DFT results

We ran PET-OMat-S (machine-learned potential) on CsOs2S6 (Fd-3m, No. 227) and found that its bulk modulus is 63 GPa.
When Bi2FeAlO6 (I4/m, No. 87) is calculated with DFT-LDA, the calculated band gap is 0.00 eV.
We ran DFT (PBEsol) on Zn3TlPAs2 (P-6m2, No. 187) and found that its volume is 21.1 Å³/atom.
When InGa2AlS6 (R3, No. 146) is calculated with DFT (PBEsol), the volume is 18.7 Å³/atom.
We ran DFT (PBEsol) on Pb2ZrSnO6 (Amm2, No. 38) (remark: without LO-TO splitting) and found that its highest zone-center phonon frequency is 719 cm-1.
When HfZr2C3 (P-3m1) is calculated with DFT (PBE), the formation energy is -0.95 eV/atom.
When nickel oxide (Fm-3m, No. 225) (at 15 GPa) is calculated with DFT (PBE) (remark: doubtful; without LO-TO splitting), the highest zone-center phonon frequency is 401 cm-1. Experiment gives NiO (Fm-3m) a highest zone-centre phonon of 399 cm⁻¹ (at room temperature, by infrared reflectivity, on a single crystal).
When MgZn3O4 (I-42m) is calculated with HSE06@PBE, the calculated smallest direct gap is 3.117 eV. Experimentally, MgZn3O4 (alloy, P63mc) has a band gap of 3.83 eV (film, optical absorption).
When NaLiTa2O6 (R3, No. 146) is calculated with HSE06@PBE, the calculated smallest direct gap is 5.192 eV.
When In3GaP2As2 (P-4m2, No. 115) (shear strain of +1.5% between the [100] and [001] directions) is calculated with PET-MAD-S 1.6 (machine-learned potential), the energy relative to the unstrained cell is 0.757 meV/atom and the shear stress is 0.628 GPa.
When HfTa (Cmmm, No. 65) (shear strain of +3% between the [001] and [010] directions) is calculated with DFT (PBE), the density of states within about 0.2 eV of the Fermi level is 1.691 states/eV per atom, the mean Fermi velocity is 4.020 10⁵ m/s, the energy relative to the unstrained cell is 0.788 meV/atom and the shear stress is 0.358 GPa.
We ran PET-OMat-S (machine-learned potential) on CoPtAl2 (P4/mmm) and found that its formation energy is -0.77 eV/atom.
We ran DFT (PBEsol) on MnFeNi6 (P4/mmm, No. 123) ((110) plane strained biaxially by -1.5%) and found that its strain normal to the (110) plane is 1.056 %.
We ran MACE-MPA-0 (machine-learned potential) on barium iron tantalate (P4/mmm, No. 123) (remark: not the ground state; without LO-TO splitting) and found that its highest zone-center phonon frequency is 652 cm-1.
When ZrN (F-43m) (on the lattice of NbN) is calculated with DFT (PBEsol), the density of states within about 0.2 eV of the Fermi level is 0.313 states/eV per atom and the mean Fermi velocity is 7.174 10⁵ m/s.
We ran DFT (PBE) on Zr2NbO6 (Immm, No. 71) and found that its volume is 11.0 Å³/atom.
When WMo3S4Se4 (Pm, No. 6) ((001) plane strained biaxially by -2%) is calculated with HSE06@PBE, the calculated band gap is 1.26 eV.
We ran DFT (PBE) on θ-tantalum nitride (P-6m2, No. 187) and found that its volume is 10.9 Å³/atom. In experiments on TaN (P-6m2), the volume is 10.78 Å³/atom (diffraction).
When FePd3 (P4/mmm, No. 123) is calculated with EAM (force field) (remark: not the ground state), the volume is 14.0 Å³/atom.
When HfSn2SiO8 (Cmmm, No. 65) ((001) plane strained biaxially by -1.5%) is calculated with DFT (PBEsol), the longest distance from Sn to its first shell of neighbours is 2.061 Å and the strain normal to the (001) plane is 0.997 %.
When rubidium cadmium fluoride (Pm-3m, No. 221) is calculated with GW (G0W0 from PBE), the calculated smallest direct gap is 7.389 eV.
We ran DFT (PBE) on Sr3TiRu2O9 (Cmmm, No. 65) (+2.25% [100] uniaxial strain, lateral dimensions fixed) and found that its mean distance to the nearest neighbour is 2.142 Å, its shortest distance from Ru to its first shell of neighbours is 1.982 Å and its longest distance from Ru to its first shell of neighbours is 2.011 Å.
When KMnP (P4/nmm, No. 129) ((001) plane strained biaxially by +1.5%) is calculated with DFT (PBE) (remark: not the ground state), the strain normal to the (001) plane is -0.967 %.
When Ge2C3 (R-3m, No. 166) (at 3 GPa) is calculated with rVV10, the density of states within about 0.2 eV of the Fermi level is 0.166 states/eV per atom.